Calculated properties

HSE run on monoclinic Al2In3P5 (C2/m, monoclinic), (010) face, 7.5-Å-thick slab finished: calculated VBM–CBM gap = 0.00 eV [measured: Al2In3P5 (alloy, P63mc): band gap 2.23 eV (nanostructure, 300 K, photoluminescence)]
r²SCAN run on Pb5Se2Te3 (Immm), (100) surface, 6.7 Å film (remark: doubtful: the cells may differ in a second way, such as a distortion that only some of them made, so their differences needn't come from the stated change) finished: calculated VBM–CBM gap = 0.61 eV
HSE run on monoclinic TaBa2N3 (C2/c, monoclinic), (001) face, 13.2-Å-thick slab finished: calculated VBM–CBM gap = 2.83 eV
HSE run on rhombohedral BiCuSr (R3m, rhombohedral), (11-20) face, 6.9-Å-thick slab finished: calculated VBM–CBM gap = 0.39 eV
HSE run on tetragonal In4Ti5 (I4/mmm, tetragonal), (110) face, 14.3-Å-thick slab finished: calculated VBM–CBM gap = 0.00 eV
HSE run on monoclinic Sn3InLa3 (C2/m, monoclinic) finished: calculated VBM–CBM gap = 0.00 eV
HSE run on tetragonal TiGeO4 (I-4m2, tetragonal), (100) face, 9.3-Å-thick slab finished: calculated VBM–CBM gap = 4.17 eV
GGA-PBEsol run on cubic Sb5Se8 (F-43m, cubic), (001) face, 11.7-Å-thick slab finished: calculated VBM–CBM gap = 0.00 eV
HSE run on rhombohedral ZnCaSbH (R-3m, rhombohedral), (11-20) face, 6.5-Å-thick slab finished: calculated VBM–CBM gap = 1.31 eV
B3LYP run on monoclinic Cd3Zn5S2Se4Te2 (Cm, monoclinic) finished: calculated VBM–CBM gap = 1.66 eV
r²SCAN+rVV10 run on tetragonal CdK2GeSe4 (I-4, tetragonal) finished: calculated VBM–CBM gap = 2.01 eV
LDA run on L12 Ni3Ge, (111) face, 10.2-Å-thick slab finished: calculated VBM–CBM gap = 0.00 eV
HSE run on Al2CuAg3, film, in (110) orientation,, ≈9-Å-thick layer with the outermost Ag substituted by Ir, indices in the ordered crystal's lattice basis finished: calculated VBM–CBM gap = 0.00 eV
r²SCAN run on tetragonal Ni2Nb (I4/mmm, tetragonal), (001) face, 15.6-Å-thick slab finished: calculated VBM–CBM gap = 0.00 eV
HSE run on tetragonal CrHfN (P4/nmm, tetragonal), (100) face, 4.6-Å-thick slab (remark: doubtful) finished: calculated VBM–CBM gap = 0.00 eV
HSE run on hexagonal NaGeP (P6_3mc, hexagonal), (11-20) face, 7.2-Å-thick slab finished: calculated VBM–CBM gap = 1.09 eV
MGGAC run on tetragonal AlNi6Mn (P4/mmm, tetragonal) finished: calculated VBM–CBM gap = 0.00 eV
HSE run on monoclinic SnNiAuIn (C2/m, monoclinic) finished: calculated VBM–CBM gap = 0.00 eV
sX-LDA run on Nd2O2S (P-3m1) finished: calculated VBM–CBM gap = 3.58 eV [measured: optical gap 4.28 eV (at an unstated temperature)]
r²SCAN+D3(BJ) run on orthorhombic YB2C (Pbam, orthorhombic), (100) face, 10.0-Å-thick slab finished: calculated VBM–CBM gap = 0.00 eV
HSE run on MoIr2 (I41/amd), (101) surface, 7.6 Å film finished: calculated VBM–CBM gap = 0.00 eV
HSE run on monoclinic NiCu3Pt3Co (C2, monoclinic) finished: calculated VBM–CBM gap = 0.00 eV
HSE run on triclinic In4CoFe3Ti8 (P1, triclinic) finished: calculated VBM–CBM gap = 0.00 eV
HISS+SOC run on monoclinic scandium tantalate (P2/m, monoclinic) finished: calculated VBM–CBM gap = 5.78 eV
HSE12s+SOC run on hexagonal Cu2Nb (P6/mmm, hexagonal), (11-20) face, 4.2-Å-thick slab finished: calculated VBM–CBM gap = 0.00 eV
LDA run on Zr6C3O2 (C2/m), (110) surface, 4.7 Å film finished: calculated VBM–CBM gap = 0.00 eV
r²SCAN run on monoclinic MoV10 (C2/m, monoclinic), (001) face, 16.8-Å-thick slab finished: calculated VBM–CBM gap = 0.00 eV
HSE06@PBE run on Ga2SeS (R3m), sheet, 3 layers finished: calculated VBM–CBM gap = 2.25 eV
HISS run on SrCrMn2F8 (Cmmm), (010) surface, 11.1 Å film (remark: not the ground state) finished: calculated VBM–CBM gap = 4.22 eV
r²SCAN run on tetragonal In4PtSc5 (P4/mmm, tetragonal) finished: calculated VBM–CBM gap = 0.00 eV
HSEsol run on cubic Fe3As (Pm-3m, cubic), (111) face, 8.3-Å-thick slab finished: calculated VBM–CBM gap = 0.00 eV
HSE run on cubic cesium hexafluorotitanate (Fm-3m, cubic), (110) face, 12.7-Å-thick slab finished: calculated VBM–CBM gap = 7.13 eV